First-principles data

| crystal | space group | system | measured | functional | remark | maximum zone-center phonon frequency (no LO-TO splitting) [cm-1] |
|---|---|---|---|---|---|---|
| FrK3Br4 | Cmmm | - | - | HISS+SOC | without LO-TO splitting | 127 |
| InZrAg | P63/mmc | - | - | PET-MAD-S 1.6 (machine-learned potential) | without LO-TO splitting | 185 |
| Al₂GaInN₄ | Pmm2 | - | - | r2SCAN | without LO-TO splitting | 716 |
| AlCsC₂O₆ | R3̄ | - | - | PBEsol | without LO-TO splitting | 1437 |
| CuPd₂In | Fm3̄m | - | - | PBEsol | without LO-TO splitting | 192 |
| Zn₃CdS₃Se | R3m | - | - | Stillinger-Weber (force field) | without LO-TO splitting | 454 |
| FrLi3S2 | P-3m1 | +2% biaxial strain in the (10-10) plane | - | r2SCAN | without LO-TO splitting | 663 |
| AlMo₂VC₂ | P6₃/mmc | - | - | SevenNet-0 (machine-learned potential) | without LO-TO splitting | 627 |
| Mg3BN3 | P4/mmm | at 16 GPa | - | PET-MAD-S 1.6 (machine-learned potential) | without LO-TO splitting | 1869 |
| CoAlO3 | R-3 | on the lattice of TiAlO3 | - | PBEsol | without LO-TO splitting | 608 |
| wurtzite InSb | - | [11̄00], [0001] shear strain component = +1.8% | unstrained InSb (zincblende, F-43m): highest zone-centre phonon 179.6 cm⁻¹ (300 K, polarized micro-Raman) | rev-vdW-DF2 | without LO-TO splitting | 168 |
| SbB3As4 | P-4m2 | - | - | r2SCAN | without LO-TO splitting | 734 |
| Al₄ZrY | F4̄3m | - | - | PET-MAD-S 1.6 (machine-learned potential) | without LO-TO splitting | 429 |
| rhombohedral Bi₂Se₃ | R3̄m | uniaxially strained by -4.5% along [0001] | Bi2Se3 (R-3m): highest zone-centre phonon 178 cm⁻¹ (at 4 K, by Raman scattering, on a single crystal) | LDA | without LO-TO splitting | 176 |
| V3Re5 | P4/mmm | - | - | PET-OMat-S (machine-learned potential) | without LO-TO splitting | 306 |
| Ga₃In₃As₄Sb₂ | P3m1 | - | - | PBEsol | without LO-TO splitting | 252 |
| NiZnNbTa | P4mm | - | - | PBEsol | without LO-TO splitting | 239 |
| Pt₂W | Immm | uniaxially strained by -1.5% along [100] | - | PET-OMAD-S (machine-learned potential) | without LO-TO splitting | 187 |
| Ca₃S₂Se | P3̄m1 | - | - | PET-OMat-S (machine-learned potential) | without LO-TO splitting | 297 |
| 1T-SnSe2 | P-3m1 | - | - | rVV10 | doubtful: it relaxed to a cell whose proportions differ from the given one's by over 8%; without LO-TO splitting | 221 |
| SrPtCuZn | R3m | - | - | r2SCAN | without LO-TO splitting | 221 |
| Ba4SbICl4 | Cm | +1.5% uniaxial strain along [010], other dimensions held | - | r2SCAN | without LO-TO splitting | 183 |
| PtRh₂W₃ | P4/mmm | - | - | PBEsol | without LO-TO splitting | 204 |
| MnMo₂S₂Se₄ | P3m1 | - | - | r2SCAN+rVV10 | not the ground state; without LO-TO splitting | 353 |
| La₆AsP₃Se₂ | C2 | +0.8% biaxial strain parallel to (100) | - | PBEsol | without LO-TO splitting | 253 |
| CsCl-type RhMn | - | - | - | AM05 | without LO-TO splitting | 236 |
| In₄N₂PAs | P3m1 | - | - | PBEsol | without LO-TO splitting | 508 |
| CdNi₂Ba | R3̄m | - | - | PBEsol | without LO-TO splitting | 231 |
| SnWSSe3 | P3m1 | - | - | r2SCAN+rVV10 | without LO-TO splitting | 366 |
| WV | Cmme | - | - | r2SCAN | without LO-TO splitting | 285 |
| BTe | R-3m | - | - | rev-vdW-DF2 | without LO-TO splitting | 990 |
| Zn₂ZrAl | Amm2 | - | - | PBEsol | without LO-TO splitting | 256 |